Crystal; Space group; System; Theory; Remark; Result; lab value
RbIn2; Imma; -; r²SCAN; -; E_form -0.23 eV per atom; -
LiAgS; F-43m; -; PBEsol; -; K0 62 GPa; -
scheelite-type yttrium arsenate; -; -; HSE06; -; cell volume per atom 11.6 Å3/atom; YAsO4 (I41/amd): volume = 12.40 Å³/atom (diffraction)
Cs2Na2Mg4SbAs3; I4mm, #107; -; B1WC; -; calculated band gap 1.58 eV; -
HfTi2Al4; I4/mmm, #139; -; r2SCAN+rVV10; -; cell volume per atom 16.8 Å3/atom; -
CaAl2Se4; I422; -; r²SCAN; -; cell volume per atom 25.4 Å3/atom; -
KLiMg2Bi2; P4mm; -; LAK; doubtful; orientationally averaged effective hole mass (harmonic average) 0.321 m_e; -
K2GeBr4; C2/m, #12; (001) plane strained biaxially by +1%; PBEsol; -; cell volume per atom 31.4 Å3/atom; -
LaSc5Al4; P4/mmm, #123; -; PET-OMat-S (machine-learned potential); -; lowest ω_opt(Γ) (< 0 if imaginary) 66.99 cm-1; -
zircon lutetium orthovanadate; -; -; r²SCAN; -; "lowest ω_opt(Γ) (< 0 if imaginary) 96.96 cm-1; average electronic part of the relative permittivity 4.143; directionally averaged long-wavelength refractive index 2.035; birefringence n∥ − n⊥ relative to the optic axis 0.179"; -
Zr3Ti3Ge2Si; P-62m, #189; -; PBEsol; -; E_form -0.85 eV per atom; -
MgCaS2; R-3m; -; r²SCAN; -; cell volume per atom 20.3 Å3/atom; -